Computed values

[DD-RSH-CAM] Al2O4Sn (space group Ama2), neutral missing O atom (VO) (site 1 of 3), 42-atom cell: calculated width of the largest electronic gap close to EF = 4.475 eV, calculated energy gap between occupied and unoccupied states = 4.475 eV
[HSE] AcCsTe2 (space group R-3m): calculated width of the largest electronic gap close to EF = 2.565 eV, calculated energy gap between occupied and unoccupied states = 2.565 eV
[GGA-PBEsol] Bi2CaO6Sn (space group R3), Sn-site Ga (GaSn), 1 in 4: calculated width of the largest electronic gap close to EF = 2.914 eV, calculated energy gap between occupied and unoccupied states = 0.000 eV
[DD-PBE0] Br6Ga2Pb (space group R3): calculated width of the largest electronic gap close to EF = 4.292 eV, calculated energy gap between occupied and unoccupied states = 4.292 eV
[HSE] Al5As4InP2 (space group P1), As-site Si (SiAs) (site 1 of 4), 1 in 8: calculated width of the largest electronic gap close to EF = 1.604 eV, calculated energy gap between occupied and unoccupied states = 0.000 eV
[HSE] KBiSSe (space group R3m): calculated width of the largest electronic gap close to EF = 1.914 eV, calculated energy gap between occupied and unoccupied states = 1.914 eV
[HSE] wolframite-type O4ScTa, O-site C (CO) (next to 2 Sc and 1 Ta), 1 in 16 (remark: doubtful): calculated width of the largest electronic gap close to EF = 2.313 eV
[LDA] Cd2S3Se3Zn4 (space group Pm), Zn-site Au (AuZn) (site 1 of 4), 1 in 8: calculated width of the largest electronic gap close to EF = 0.680 eV, calculated energy gap between occupied and unoccupied states = 0.000 eV
[HSE06+D3(BJ)] AsBrS (space group P2_1/m), As-site Si (SiAs), 1 in 8 (remark: doubtful): calculated width of the largest electronic gap close to EF = 1.172 eV; vs experimental value: undoped AsBrS (phase not stated): band gap = 2.5 eV (temperature dependence of conductivity)
[HSE] Cd7Te8Zn (space group P3m1), Te-site As (AsTe) (site 3 of 8), 1 in 24 (remark: doubtful): calculated width of the largest electronic gap close to EF = 1.426 eV
[HSE] dreyerite (BiO4V), O-site P (P_O), 1 in 24: calculated width of the largest electronic gap close to EF = 1.901 eV, calculated energy gap between occupied and unoccupied states = 1.901 eV, net μ_spin per cell = 1 Bohr magnetons, largest single-site spin moment (m_max) = 0.451 Bohr magnetons
[HISS] AlInPSb (space group P222_1): calculated width of the largest electronic gap close to EF = 1.203 eV, calculated energy gap between occupied and unoccupied states = 1.203 eV
[MN15] Ge5Si11 (space group P3m1): calculated width of the largest electronic gap close to EF = 2.170 eV, calculated energy gap between occupied and unoccupied states = 2.170 eV
[r²SCAN] Ge2Si3Sn (space group I-4m2), Sn-site As (AsSn), 20% As: calculated width of the largest electronic gap close to EF = 0.549 eV, calculated energy gap between occupied and unoccupied states = 0.000 eV
[HSE] kesterite Cu2GeS4Zn, Cu-site Rh (RhCu) (site 1 of 2), 1 in 10: calculated width of the largest electronic gap close to EF = 1.294 eV, calculated energy gap between occupied and unoccupied states = 1.294 eV, net μ_spin per cell = 2 Bohr magnetons, largest single-site spin moment (m_max) = 1.341 Bohr magnetons; vs experimental value: undoped Cu2GeS4Zn (I-4): band gap = 2.25 eV (single crystal, spectroscopic ellipsometry at room temperature)
[GGA-PBEsol] Rb2Si2Se5 (space group C2/c): calculated width of the largest electronic gap close to EF = 2.420 eV, calculated energy gap between occupied and unoccupied states = 2.420 eV
[GGA-PBEsol] Al3N4Sc (space group P3m1), Al-site Hg (HgAl) (site 4 of 6), 1 in 18 (remark: doubtful: the moment doesn't fit the electron count, so bands are partly filled on this k-mesh): calculated width of the largest electronic gap close to EF = 2.404 eV, calculated energy gap between occupied and unoccupied states = 0.000 eV
[DD-r²SCANH] LuO4V (space group C2/c), vanadium-site Bi (Bi_V), 1 in 4: calculated width of the largest electronic gap close to EF = 4.030 eV, calculated energy gap between occupied and unoccupied states = 4.030 eV; vs experimental value: undoped LuO4V (I41/amd): band gap = 3.8 eV (single crystal)
[GGA-PBEsol] Ge3Si13 (space group Pmm2), neutral Li in an interstitial position (Li_i), 32-atom cell: calculated width of the largest electronic gap close to EF = 0.309 eV, calculated energy gap between occupied and unoccupied states = 0.000 eV
[MN12-SX] W3MoS7Se (space group Pm), neutral Se interstitial, 24-atom cell (remark: doubtful: the cells may differ in a second way, such as a distortion that only some of them made, so their differences needn't come from the stated change): calculated width of the largest electronic gap close to EF = 0.852 eV, calculated energy gap between occupied and unoccupied states = 0.852 eV
[AM05] Cd2MgTe6Zn3 (space group Pmm2): calculated width of the largest electronic gap close to EF = 1.054 eV, calculated energy gap between occupied and unoccupied states = 1.054 eV
[HSE] Mo3S6Te2W (space group Pm), neutral H in an interstitial position (H_i), 24-atom cell: calculated width of the largest electronic gap close to EF = 0.841 eV, calculated energy gap between occupied and unoccupied states = 0.000 eV
[HSE06+D3(BJ)] Hf5SSe9 (space group P3m1), neutral Cu in an interstitial position (Cu_i), 60-atom cell: calculated width of the largest electronic gap close to EF = 0.803 eV, calculated energy gap between occupied and unoccupied states = 0.000 eV
[RS-DDH] Cd5S3Se2 (space group C2), neutral missing Cd atom (VCd) (site 3 of 3), 30-atom cell (remark: doubtful: the moment doesn't fit the electron count, so bands are partly filled on this k-mesh): calculated width of the largest electronic gap close to EF = 1.425 eV, calculated energy gap between occupied and unoccupied states = 0.000 eV, net μ_spin per cell = 1.25 Bohr magnetons, largest single-site spin moment (m_max) = 0.453 Bohr magnetons
[DD-r²SCANH] Cd2CsRbSb2 (space group P-3m1), Sb-site Sn (SnSb), 1 in 8 (remark: doubtful: the run may have ended in a false, metastable or unconverged electronic or spin state): calculated width of the largest electronic gap close to EF = 0.445 eV, calculated energy gap between occupied and unoccupied states = 0.000 eV, net μ_spin per cell = 0.002 Bohr magnetons, largest single-site spin moment (m_max) = 0.001 Bohr magnetons
[r²SCAN+D3(BJ)-ATM] monoclinic O4WZn: calculated width of the largest electronic gap close to EF = 3.314 eV, calculated energy gap between occupied and unoccupied states = 3.314 eV
[SCAN0] O6SbScZn2 (space group R3), neutral missing Sb atom (VSb), 40-atom cell: calculated width of the largest electronic gap close to EF = 1.662 eV, calculated energy gap between occupied and unoccupied states = 1.579 eV, net μ_spin per cell = 5 Bohr magnetons, largest single-site spin moment (m_max) = 0.747 Bohr magnetons
[PBEsol0] Ba5Cr5O14 (space group P-3m1), O-site F (FO) (2-fold site), 1 in 14 (remark: not the ground state): calculated width of the largest electronic gap close to EF = 2.846 eV, calculated energy gap between occupied and unoccupied states = 2.846 eV, net μ_spin per cell = 13 Bohr magnetons, largest single-site spin moment (m_max) = 2.555 Bohr magnetons
[r²SCAN] orthorhombic Bi2O5Si (space group Cmc2_1), Si-site Sb (SbSi), 1 in 4: calculated width of the largest electronic gap close to EF = 1.769 eV, calculated energy gap between occupied and unoccupied states = 0.625 eV
[SOGGA11-X] Bi2Ca2CsRb (space group P4mm): calculated width of the largest electronic gap close to EF = 2.855 eV, calculated energy gap between occupied and unoccupied states = 2.855 eV
[HSE] NbGa5Se9 (space group P1), far pair: calculated width of the largest electronic gap close to EF = 1.403 eV, calculated energy gap between occupied and unoccupied states = 1.403 eV, net μ_spin per cell = 4 Bohr magnetons, largest single-site spin moment (m_max) = 1.286 Bohr magnetons, defect pairing energy (negative when pairing is favourable) = -0.033 eV
[GGA-PBEsol] PbS5Sr4 (space group I4/mmm): calculated width of the largest electronic gap close to EF = 1.309 eV, calculated energy gap between occupied and unoccupied states = 1.309 eV